DFT results

At the LDA level, HfZrO4 (P-4m2) (ε_biax = +0.8% in the (001) plane) shows a calculated energy band gap of 4.04 eV.
According to optB88-vdW, AlB2N3 (Cmc21) has a calculated energy band gap of 4.45 eV.
At the HSE06@PBE level, Ga7Te10 (R32) (uniaxial [1-100] strain of +2.4%) shows a calculated energy band gap of 1.56 eV.
According to revPBE, Mo2RhNiAl4 (R-3m) (at p = 4 GPa) has a calculated energy band gap of 0.00 eV.
According to GW (G0W0@PBE), Al3P2As (P3m1) has a calculated energy band gap of 2.30 eV.
At the r²SCAN level, B3InP4 (P-4m2) (remark: doubtful: so small a gap may close between the k-points) shows a calculated energy band gap of 0.08 eV.
At the GW (G0W0@PBE) level, TiSiO4 (Cmmm) (on the lattice of GeSiO4) shows a calculated energy band gap of 2.99 eV.
At the HSE06+D3(BJ) level, In3Cu5O4 (C2) (ε_biax = +2.25% in the (100) plane) (remark: doubtful: the step to a band edge, which was taken from another method's bands, may not hold here) shows a calculated energy band gap of 0.47 eV.
At the GGA-PBEsol level, Ti4CN3 (R-3m) (ε_biax = +1.5% in the (0001) plane) shows a calculated energy band gap of 0.00 eV.
At the r²SCAN level, TaW3Mo2 (Cm) shows a calculated energy band gap of 0.00 eV.
At the PBE0 level, Hg3S2Se (P3m1) (at 2 GPa) shows a calculated energy band gap of 0.59 eV.
According to PW91, LuVO4 (P21) (on the lattice of LuNbO4) has a calculated energy band gap of 1.89 eV. Experimentally, unstrained LuVO4 (I41/amd) has a band gap of 3.79 eV (normal-incidence reflectance maximum).
At the HSE level, AlB3N4 (Pmm2) shows a calculated energy band gap of 3.90 eV.
At the optB88-vdW level, SrHfO3 (Pm-3m) (at p = 20 GPa) shows a calculated energy band gap of 4.07 eV. As measured, SrHfO3 (cubic perovskite, Pm-3m) at ambient pressure has a band gap of 6.1 eV.
At the GW (G0W0@PBE) level, Ga3AlN4 (P3m1) (+0.5% biaxial strain in the (10-10) plane) shows a calculated energy band gap of 3.50 eV. Measurements on Al0.25Ga0.75N (alloy, amorphous) find an optical gap of 4.1 eV (film, from transmission cutoff near 300 nm, UV-visible transmission).
At the HSE level, HfSF2 (P4/mmm) shows a calculated energy band gap of 2.53 eV.